Q: What does DFT-r2SCAN give for K2SrHfO4 (P2/c, no. 13)?
A: The volume is 16.1 Å³/atom.

Task: estimate the r2SCAN+rVV10 result for Cs2SrI4 (I4/mmm, no. 139).
Answer: volume 54.3 Å³/atom

Task: estimate the r2SCAN+rVV10 result for BaBe(OH)4 (P4bm, no. 100).
Answer: volume 9.6 Å³/atom

Task: estimate the PBE0 result for ZnP2O6 (C2/c).
Answer: volume 12.0 Å³/atom
As measured, ZnP2O6 (Cc) has a volume of 13.17 Å³/atom (293 K, diffraction).

Q: What does DFT-r2SCAN give for SmAl3Ge (I4mm, no. 107)?
A: The volume is 19.7 Å³/atom.

Q: What does r2SCAN+rVV10 give for Fe2AsSe3 (C2/m, no. 12) (no spin)?
A: The volume is 15.9 Å³/atom.

Task: estimate the r2SCAN+rVV10 result for TaSeS (R3m, no. 160).
Answer: volume 20.9 Å³/atom

Q: What does r2SCAN+rVV10 give for FePS4 (C2/m, no. 12)?
A: The volume is 20.6 Å³/atom.